PBEsol predicts that Li4NCl (space group R-3m, No. 166) has a lowest optical phonon at the zone centre (negative if imaginary) of 137.6 cm⁻¹, a mean lattice thermal conductivity at 300 K of 3.205 W/(m K), a lattice thermal conductivity across the c axis at 300 K of 3.488 W/(m K), a lattice thermal conductivity along the c axis at 300 K of 2.638 W/(m K) and a mean lattice thermal conductivity at 300 K with a single isotope of each element of 3.241 W/(m K). r2SCAN predicts that ordered AlSe0.5S0.5 (space group Pmn21, No. 31) has a formation energy of -0.88 eV per atom. GFN1-xTB (tight binding) predicts that GeC (space group R-3m) (-1.5% biaxial strain in the (10-10) plane) has a volume of 12.6 Å³ per atom. r2SCAN predicts that ScInAlN3 (space group P3m1) (at 8 GPa) has a lowest optical phonon at the zone centre (negative if imaginary) of 146.3 cm⁻¹, a mean lattice thermal conductivity at 300 K of 13.86 W/(m K), a lattice thermal conductivity across the c axis at 300 K of 14.66 W/(m K), a lattice thermal conductivity along the c axis at 300 K of 12.27 W/(m K) and a mean lattice thermal conductivity at 300 K with a single isotope of each element of 13.88 W/(m K). PBEsol gives ordered ZnSe0.5Te0.5 (space group Pmn21, No. 31) (remark: without LO-TO splitting) a highest zone-center phonon frequency of 216 cm⁻¹. PBEsol predicts that Ti2CuPdAl2 (space group C2/m, No. 12) (in the unit cell of Zr2CuPdAl2) (remark: without LO-TO splitting) has a highest zone-center phonon frequency of 424 cm⁻¹. PBEsol gives PbHg3ZnS5 (space group R3m, No. 160) (in the unit cell of CdHg3ZnS5) a lowest optical phonon at the zone centre (negative if imaginary) of -28.30 cm⁻¹. HSE06 predicts that Mo2Ru (space group Cmme, No. 67) (in the unit cell of Mo2Ag) has a density of states within about 0.2 eV of the Fermi level of 0.812 states/eV per atom. GAM predicts that NiCN2 (space group R-3m) (-3% biaxial strain in the (0001) plane) has a volume of 10.0 Å³ per atom. In experiments on unstrained NiCN2 (P63/mmc), the volume is 9.98 Å³/atom (293 K, diffraction). LDA predicts that SrZrP2O8 (space group C2/m, No. 12) (remark: doubtful: it includes the strain energy of another functional's geometry) has a formation energy of -3.12 eV per atom. HSE06 predicts that Y4Ir3Pd (space group P4/mmm, No. 123) has a calculated band gap of 0.00 eV. PET-MAD-S 1.6 (machine-learned potential) predicts that RbInF2Cl2 (space group P4/mmm, No. 123) has a formation energy of -2.36 eV per atom.